Computed values

| Compound | Symmetry | System | measured | Theory | Remark | Result |
|---|---|---|---|---|---|---|
| manganese(II) niobate | C2/m | - | - | hybrid DFT (HSE06) | - | largest local spin magnetic moment μ$_{spin}$ 4.598 μB |
| tetragonal WO3 | P4/ncc | - | volume 13.74 Å³/atom (diffraction) | MACE-MPA-0 (machine-learned potential) | - | average volume per atom 14.4 Å^3/atom |
| Cd2Zn3Se3TeS | Cm | - | - | PET-OMat-S (machine-learned potential) | - | lowest optical phonon frequency at Γ (imaginary shown as negative) 37.72 cm⁻¹ |
| Cu$_2$CdSiSSe$_3$ | Cm | - | - | PET-MAD-S 1.6+D3(BJ) (machine-learned potential) | without LO-TO splitting | highest phonon wavenumber at q = 0 (without LO–TO splitting) 454 cm⁻¹ |
| calcium difluoride | Fm$\bar{3}$m | +2% isotropic strain within the (110) plane | unstrained CaF2 (cubic, Fm-3m): thermal conductivity 9.71 W/(m K) (single crystal, 309 K) | DFT (PBEsol) | - | lowest optical phonon frequency at Γ (imaginary shown as negative) 214.5 cm⁻¹; directionally averaged lattice thermal conductivity κ$_L$ at 300 K 6.292 W/m·K; average κ$_L$ at 300 K (isotopically pure) 6.312 W/m·K |
| A15 niobium stannide | - | uniaxial strain ε = -1.6% along [001] | unstrained Nb3Sn (Pm-3n): density 8.92 g/cm³ | DFT (r2SCAN) | - | calculated density 8.876 g/cc; nearest-neighbor distance averaged over all atoms 2.689 angstrom; distance from niobium to the closest atom in its first coordination shell 2.599 angstrom; longest Nb bond length in the first coordination shell 3.271 angstrom; average lateral strain 0.631 % |
| TiTa2Ir | P42/mmc | - | - | TASK | - | density of electronic states g(E) within roughly 0.2 eV on either side of the Fermi level 0.640 states/eV per atom |
| zinc blende cadmium(II) telluride | F$\bar{4}$3m | - | bulk modulus 44.5 GPa (zincblende) | DFT-LDA | - | K$_0$ 46 GPa |
| CrWSb$_4$ | I422 | - | - | hybrid DFT (HSE06) | - | magnetization M 0.57 μB per atom |
| Nb$_{10}$SnPb | C2/m | - | - | DFT (PBEsol) | doubtful: it relaxed to a cell whose proportions differ from the given one's by over 8% | density of electronic states g(E) within roughly 0.4 eV on either side of the Fermi level 0.827 states/eV per atom; G$_{Hill}$ 54.79 GPa; Young's modulus (Voigt–Reuss–Hill average) 148.6 GPa; highest phonon frequency at q = 0 for the cell used in the calculation 244.2 cm⁻¹; mixing energy relative to Nb$_5$Sn and Nb$_5$Pb in the Cmmm structure 0.577 meV/atom; Voigt-Reuss-Hill Poisson ratio ν$_{VRH}$ 0.356 |
| zinc blende boron monophosphide | - | uniaxial strain ε = -1% along [110] | unstrained BP (zincblende, F-43m): band gap 2.1 eV (300 K) | hybrid DFT (HSE06) | - | calculated E$_g$ 1.90 eV |
| Sn5SSe2Te2 | R3m | on the lattice of Ge5SSe2Te2 | - | PET-OMAD-S (machine-learned potential) | without LO-TO splitting | highest phonon wavenumber at q = 0 (without LO–TO splitting) 235 cm⁻¹ |
| kesterite Cu2ZnSnSe4 | I-4 | -3% uniaxial strain along [001] | - | DFT (PBEsol) | - | strain energy 2.729 meV/atom; uniaxial stress (+ tensile, − compressive) -1.250 GPa |
| Cs$_2$SnH$_6$ | P$\bar{3}$m1 | - | - | r2SCANh | - | calculated direct gap E$_g$,dir 2.710 eV |
| Hf2ZrS4Te2 | P3m1 | - | - | rVV10 | - | average volume per atom 25.5 Å^3/atom |
| pyrite-type SiO2 | Pa-3 | - | SiO2 (amorphous, fused silica): bulk modulus 37 GPa (approximate value) | DFT (r2SCAN) | - | K$_0$ 351 GPa |